Computed values

formula	space group	case	functional	calculated VBM–CBM gap [eV]	observed
Pd3Si	Pm-3m	-	HISS	0.00	-
TaPd	P4/nmm, #129	(001)-plane biaxial strain: +3%, cell clamped out of plane	DFT-HSE06	0.00	-
Na2TiTeO6	R3	-	GLLB-SC	5.08	-
CdHfF₆	Fm3̄m, #225	-	DFT-PBEsol	5.83	-
MnNi5	P2/m	-	DFT-HSE06	0.00	-
CdSnP2	I-42d	on the lattice of CdGeP2	B1WC	1.71	unstrained CdSnP2 (I-42d): band gap 1.17 eV
ordered Mg₀.₂₅Cd₀.₇₅Te	R3m, #160	-	r2SCAN0	2.77	-
cubic barium disilicide	-	-2% (111) biaxial strain	HISS	0.48	unstrained BaSi2 (orthorhombic, BaSi2 type, Pnma): band gap 1.3 eV (300 K, indirect; one of two listed values)
SrLaRu₂Sn₂	P4mm, #99	-	DFT-HSE06	0.00	-
Mn₃ZnS₂Te₂	Pm, #6	-	revPBE0	2.90	-
FeCu₂Pt	P4/mmm, #123	-	DFT-HSE06	0.00	-
Au₂AlGaS₄	I4̄, #82	-	DFT-PBEsol	0.30	-
PtS	P42/mmc	-0.5% uniaxial strain along [100]	DFT-HSE06	1.67	unstrained PtS (P42/mmc): optical gap 0.8 eV (300 K, direct)
zinc aluminum selenide	I4̄2m, #121	-1% (110) biaxial strain	MN15-L	2.75	ZnAl2Se4 (I-4): band gap 3.52 eV (at 13 K, by optical spectroscopy, on a single crystal)
ordered Si₀.₅Ge₀.₅	P3̄m1, #164	+0.75% (0001) biaxial strain	DFT-PBEsol	0.00	Si0.5Ge0.5 (alloy, amorphous): optical gap 1.45 eV (film, hydrogenated a-Si,Ge:H, about 50 at.% Ge, glow discharge, Tauc plot)
ordered MgSe₀.₅Te₀.₅	P4̄m2, #115	-	DFT-PBEsol	1.88	-